Computed values

Pt2Mo (I4/mmm); DFT (r2SCAN); atomic volume: 15.5 Å³/atom; vs measured: Pt2Mo (Immm): volume 14.77 Å³/atom (diffraction)
SrCaZnTeO6 (Cm); r²SCAN+D3(BJ)-ATM; computed minimum direct band gap: 2.671 eV
In4Al3Sb4As3 (R3m); MACE-MPA-0 (machine-learned potential); atomic volume: 30.4 Å³/atom
AlTi (Pnma); HSE12s; computed energy band gap: 0.00 eV; vs measured: AlTi (phase not stated): band gap 0 eV (metallic, no gap)
InCu5 (C2/m); sX-LDA; electronic DOS in a window of about ±0.2 eV centered on the Fermi energy: 0.216 states/eV per atom
MoTi2 (Cmcm); DFT (r2SCAN); atomic volume: 16.4 Å³/atom
AlB2N3 (P6_3mc), -0.5% biaxial strain in the (0001) plane; hybrid DFT (HSE06); computed energy band gap: 5.16 eV
MoHfW2S8 (P3m1); GFN1-xTB (tight binding) (remark: doubtful: it relaxed to a cell whose proportions differ from the given one's by over 8%); atomic volume: 18.2 Å³/atom
Nb4Al (I4/m); DFT-PBEsol (remark: without LO-TO splitting); highest phonon wavenumber at q = 0 (without LO–TO splitting): 277 cm-1
Al4GaSb2N3 (C2); mTASK; electronic DOS in a window of about ±0.2 eV centered on the Fermi energy: 0.181 states/eV per atom
Ag4Rb3KSe4 (I4mm), +1.8% shear strain between [001] and [110]; MACE-MPA-0 (machine-learned potential) (remark: without LO-TO splitting); highest phonon wavenumber at q = 0 (without LO–TO splitting): 127 cm-1
AgPdCaSi2 (I-4m2); MS2 (remark: doubtful: it includes the strain energy of another functional's geometry); heat of formation: -0.42 eV atom⁻¹
PbCa4Te5 (I4/mmm), at 2 GPa; DFT (r2SCAN); change in cell volume: -4.393 %
AuRuSr2Si2 (P-4m2); PET-MAD-S 1.6 (machine-learned potential) (remark: doubtful: it relaxed to a cell whose proportions differ from the given one's by over 8%); heat of formation: -0.47 eV atom⁻¹
ZnN (F-43m); BEEF-vdW; computed energy band gap: 0.00 eV
Rb2ZrCl4Br2 (I4/m); DFT (LDA) (remark: without LO-TO splitting); highest phonon wavenumber at q = 0 (without LO–TO splitting): 316 cm-1